In the lab, unstrained La2O3 (P-3m1) shows a highest zone-centre phonon of 408 cm⁻¹ (single crystal, Raman spectroscopy). Calculations on hexagonal La2O3 in P-3m1 (+3% uniaxial strain along [11-20]) with PBEsol+D3(BJ) (remark: without LO-TO splitting) yield a highest zone-center phonon of 448 cm⁻¹. With r2SCAN+SOC, we obtain for CaLaAuCu in P3m1 a formation energy of -0.4 eV per atom. With PBEsol, we obtain for TlIrNbLi in F-43m (remark: doubtful) a static dielectric constant of 41. With r2SCAN+rVV10, we obtain for P2Te in P2_1/m (remark: doubtful: it includes the strain energy of another functional's geometry) a formation energy of 0.1 eV per atom. Calculations on Lu4PAsBiSb in P2/m with r2SCAN+SOC yield a density of states within about 0.2 eV of the Fermi level of 0.151 states/eV per atom. When unstrained SnO2 (P42/mnm) is measured, the volume is 11.92 Å³/atom (diffraction). Calculations on tin dioxide in Pbca ((001) biaxial strain, ε = +0.5%) with SevenNet-l3i5 (machine-learned potential) yield a volume of 12 Å³ per atom. Calculations on NaAlSe2 in C2 (-1.2% uniaxial strain along [010]) with RS-DDH yield a calculated band gap of 5.0 eV. With Stillinger-Weber (force field), we obtain for Zn2HgCd3Te6 in Cm (remark: without LO-TO splitting) a highest zone-center phonon of 262 cm⁻¹. Calculations on Ba4SbTe2Cl in I4/mmm with SevenNet-l3i5 (machine-learned potential) yield an elastic constant C44 of 5.46 GPa, a Poisson's ratio (Hill average) of 0.342, a longitudinal speed of sound in a polycrystal of 2.918 km/s, a transverse speed of sound in a polycrystal of 1.431 km/s and an elastic Debye temperature of 137.1 K. Calculations on MnFe2ZnN in P4/mmm (+1% biaxial strain in the (110) plane) with PBEsol+DMFT yield a largest lasting moment of a d shell in the paramagnet of 3.071 μB and a largest instantaneous moment of a d shell of 3.334 μB. With r²SCAN, we obtain for MgPd2Cd3 in P6/mmm (on the lattice of MgPd2Zn3) (remark: without LO-TO splitting) a highest zone-center phonon of 374 cm⁻¹. With r2SCAN+D3(BJ), we obtain for ordered Sb2S0.5Se1.5Te in R3m a lowest optical phonon at the zone centre (negative if imaginary) of 11.79 cm⁻¹. Calculations on In3ZrHfMg in I4/mmm with HSE06 yield a formation energy of -0.2 eV per atom. Calculations on Cu3Ag5 in P4/mmm with EAM (force field) yield a lowest optical phonon at the zone centre (negative if imaginary) of 51.25 cm⁻¹. Calculations on Ag2Ca in Imma ((010) biaxial strain, ε = +3%) with r²SCAN yield a density of states within about 0.2 eV of the Fermi level of 0.350 states/eV per atom, an energy relative to the unstrained cell of 14.31 meV/atom and a mean in-plane stress, positive in tension of 3.175 GPa. With r²SCAN, we obtain for 2H-AlAuO2 in P6_3/mmc a density of 9.550 g/cm³, a mean distance to the nearest neighbour of 1.969 Å, a lattice constant a of 2.899 Å, a lattice constant c of 12.23 Å and a mean distance from Au to its 2 nearest neighbours of 2.115 Å. With PET-OMat-S (machine-learned potential), we obtain for CaSrN2H in P-1 a transverse speed of sound in a polycrystal of 2.762 km/s and an elastic Debye temperature of 359.3 K. With HSE06, we obtain for Cd2Ir in Fm-3m (remark: doubtful: it includes the strain energy of another functional's geometry) a formation energy of 0.3 eV per atom. Calculations on ordered Mg0.25Cd0.25Zn0.5S in I-42m (+1.5% strain along [110], no Poisson relaxation) with r²SCAN yield a mean distance to the nearest neighbour of 2.396 Å, a shortest distance from Zn to its first shell of neighbours of 2.361 Å and a longest distance from Zn to its first shell of neighbours of 2.371 Å. Calculations on InTlRbCsO4 in P2/m with r²SCAN yield a static dielectric constant of 13. With PBEsol, we obtain for TiNbN in P31m (with the lattice vectors of NbVN) a phonon-limited resistivity at 300 K of 50 μΩ cm. Calculations on ordered FrBa0.5Sr0.5F3 in Fm-3m ((111) biaxial strain, ε = +1%) with TASK yield a calculated band gap of 8.9 eV. With optB88-vdW, we obtain for NiPd2Sc3 in P4/mmm (-3% strain along [110], no Poisson relaxation) (remark: doubtful) an energy relative to the unstrained cell of 8.376 meV/atom. Calculations on ZnBa2AsP in Ima2 with PBEsol (remark: doubtful) yield a hole mass (harmonic mean over directions) of 0.447 m_e.